Measurements on ZrSe2 (P-3m1) find a smallest direct gap of 1.61 eV. Calculations on ZrSe2 in R3m with r²SCAN+D3(BJ) yield a theoretical smallest direct gap of 1.113 eV. With HISS, we obtain for C12H4F4Cl2O2 in P-1 a theoretical smallest direct gap of 2.966 eV. With GW (G0W0 from PBE), we obtain for C14H8Se2 in P2_1/c (pressure: 1.5 GPa) a theoretical smallest direct gap of 3.937 eV. Calculations on scheelite-type barium tungstate with r²SCANh yield a theoretical smallest direct gap of 6.136 eV. With HSE06, we obtain for Pb4GeTe5 in I4 a theoretical smallest direct gap of 1.299 eV. Calculations on ordered PSe1.5S0.5 in Cm with HSE06+D3 yield a theoretical smallest direct gap of 1.593 eV. With LC-ωPBE, we obtain for GaAl4As4Sb in Imm2 (remark: doubtful: the k-mesh, or the interpolation on it, may be too coarse) a theoretical smallest direct gap of 7.293 eV. With CAM-B3LYP, we obtain for GeAsSe in Pnna (biaxially strained by +1.5% in the (001) plane) a theoretical smallest direct gap of 5.064 eV. Calculations on ordered Zn0.5Cd0.5Se2 in P2_1/c with DD-RSH-CAM yield a theoretical smallest direct gap of 1.759 eV. With r²SCAN, we obtain for MgScAlHfO6 in R3 (on the lattice of MgAlGaHfO6) a theoretical smallest direct gap of 5.299 eV. Experiment gives RbF (Fm-3m) a band gap of 10.3 eV (rock salt, mostly low-temperature values). With r²SCAN, we obtain for rock-salt rubidium fluoride in Fm-3m a theoretical smallest direct gap of 6.481 eV. With GW (G0W0 from r²SCAN), we obtain for B2SbAs in Cm (uniaxially strained by +3% along [100]) a theoretical smallest direct gap of 1.157 eV. Calculations on SrGeP2O8 in C2/m (+2.4% biaxial strain in the (001) plane) with PBEsol yield a theoretical smallest direct gap of 4.132 eV. With DSH, we obtain for Sn2CdO2I2 in C2/m (in the Pb2CdO2I2 lattice) a theoretical smallest direct gap of 2.858 eV. When Ca3GeO (Imma) is measured, the optical gap is 0.8 eV (from a Tauc plot for a direct gap, at room temperature, by diffuse reflectance, on a pressed powder). With HSE06, we obtain for cubic antiperovskite Ca3GeO a theoretical smallest direct gap of 0.484 eV. Calculations on CaCu2GeS4 in I-42m with PBEsol yield a theoretical smallest direct gap of 1.229 eV. Calculations on Mg2RuH6 in Fm-3m (uniaxially strained by -1% along [111]) with PBEsol yield a theoretical smallest direct gap of 3.002 eV. Measurements on TiS3 (P21/m) find an optical gap of 1.0 eV (rounded literature value). With r²SCAN50, we obtain for TiS3 in P21/m a theoretical smallest direct gap of 3.555 eV. With LDA+U, we obtain for Ca3Ga3Sn2VO14 in P321 a theoretical smallest direct gap of 2.011 eV. Calculations on CsAuBr2I in I4/mmm with HSE06 yield a theoretical smallest direct gap of 1.427 eV. With GW (G0W0 from r²SCAN), we obtain for MgZnGa2Al2O8 in Imm2 a theoretical smallest direct gap of 6.147 eV and a median energy of the optical transitions of 14.11 eV. Calculations on C2H4N2S2 in P2_1/c (pressure: 2 GPa) with evGW@r²SCAN yield a theoretical smallest direct gap of 4.742 eV. With evGW0@PBEsol, we obtain for B8P6SbAs in Amm2 ([001] axis strained by -3.6%, remaining dimensions unchanged) a theoretical smallest direct gap of 1.281 eV. With PBEsol, we obtain for Cd2Zn8Se3STe6 in Pm (remark: doubtful: the gap is so narrow that the bands may be crossed or inverted) a theoretical smallest direct gap of 0.101 eV. With TASK, we obtain for CsAlS2 in C2/c (in the CsAlSe2 lattice) a theoretical smallest direct gap of 5.842 eV. Calculations on Ti2F3Br3 in Amm2 with HSE06+D3(BJ) yield a theoretical smallest direct gap of 1.379 eV. When CsH (Fm-3m) is measured, the band gap is 4.4 eV (at zero pressure). With HSE06@PBE, we obtain for rock-salt CsH in Fm-3m a theoretical smallest direct gap of 3.164 eV. Experiment gives Al2Te3 (hexagonal, P63mc) a band gap of 2.2 eV. With DD-r²SCANH, we obtain for Al2Te3 in I41md a theoretical smallest direct gap of 3.065 eV. With HSE06+D3(BJ), we obtain for C5H8Cl8V2O5 in P2_1/c (in the C5H8Cl8Nb2O5 lattice) a theoretical smallest direct gap of 2.160 eV. Calculations on CsRbAgBi in P2_1/m with HSE06 yield a theoretical smallest direct gap of 1.293 eV, a shear modulus (Hill average) of 6.16 GPa, a Young's modulus (Hill average) of 16.05 GPa, a Poisson's ratio (Hill average) of 0.303, a longitudinal speed of sound in a polycrystal of 2.049 km/s and a transverse speed of sound in a polycrystal of 1.090 km/s. Calculations on KGaTe2 in I-42d with evGW0@r²SCAN yield a theoretical smallest direct gap of 2.732 eV. With HSE06, we obtain for FeSbSe in P2_1/c (biaxially strained by +2.4% in the (001) plane) a theoretical smallest direct gap of 1.421 eV, an energy relative to the unstrained cell of 16.63 meV/atom and a mean in-plane stress, positive in tension of 6.040 GPa.